Computed values

HISS run on La₂FeAlO₆ (space group I4/m, no. 87), under biaxial strain of +1.5% in the (001) plane (remark: not the ground state) finished: volume = 11.6 Å³ per atom
HSE06+D3 run on Ca₂VI₆ (space group P3̄1m, no. 162) finished: volume = 39.3 Å³ per atom
GGA-PBEsol run on Mo₃Rh₂Pt (space group P4/mmm, no. 123) finished: volume = 14.5 Å³ per atom
LDA run on GaAl₂PAs₂ (space group Imm2, no. 44) finished: volume = 21.6 Å³ per atom
GGA-PBEsol run on Mg₂Y (space group I4/mmm, no. 139) finished: volume = 25.3 Å³ per atom [measured: Mg2Y (P63/mmc): volume = 25.47 Å³/atom (diffraction)]
r²SCAN run on NaBa₂AgBr₆ (space group R3, no. 146), 0.5 GPa finished: volume = 33.8 Å³ per atom
r²SCAN run on Mo3Rh5 (space group Amm2) finished: volume = 14.2 Å³ per atom
rVV10 run on zirconium disulfide (ZrS₂) (space group P6₃mc, no. 186) finished: volume = 23.4 Å³ per atom
r2SCAN+D3(BJ) run on Y₂S₂Te (space group Immm, no. 71) finished: volume = 29.8 Å³ per atom
r2SCAN+rVV10 run on palladium dioxide (PdO₂) (space group R3̄m, no. 166) finished: volume = 11.4 Å³ per atom
r²SCAN run on B2 LuPd finished: volume = 20.0 Å³ per atom [measured: volume = 19.91 Å³/atom (diffraction)]
GGA-PBEsol run on AgInTe₂O₈ (space group C2/m, no. 12) finished: volume = 16.1 Å³ per atom
r²SCAN run on Sr₂SnAgN (space group P4/mmm, no. 123) finished: volume = 24.8 Å³ per atom
r²SCAN run on TiIr₃ (space group R3̄m, no. 166) finished: volume = 14.3 Å³ per atom [measured: TiIr3 (Pm-3m): volume = 14.21 Å³/atom (diffraction)]
GGA-PBEsol run on Zr₂Nb₂CN₃ (space group Cmmm, no. 65) finished: volume = 11.4 Å³ per atom
GGA-PBEsol run on BaNaN (space group I4mm, no. 107) finished: volume = 20.0 Å³ per atom